Rb2GeF6 (P-3m1): calculated and measured properties

Lattice constant c. Calculations give 4.956 Å with GGA-PBE and 4.798 Å with GGA-PBEsol. Experiment gives 4.79 Å (trigonal).

Lattice constant a. Calculations give 5.961 Å with GGA-PBE and 5.824 Å with GGA-PBEsol. Measurements give 5.82 Å (X-ray diffraction) and 5.83 Å (J1_13 type).

Volume. Calculations give 15.08 Å³/atom with r2SCAN+rVV10, 16.44 Å³/atom with PBE0, 15.61 Å³/atom with r²SCAN, 15.27 Å³/atom with r2SCAN+D3(BJ), 18.54 Å³/atom with RPBE, 15.55 Å³/atom with PET-MAD-S 1.6 (machine-learned potential), 15.66 Å³/atom with GGA-PBEsol, 16.95 Å³/atom with GGA-PBE, 17.02 Å³/atom with SevenNet-0 (machine-learned potential) and 16.45 Å³/atom with HSE. In the lab it is 15.61 Å³/atom (diffraction).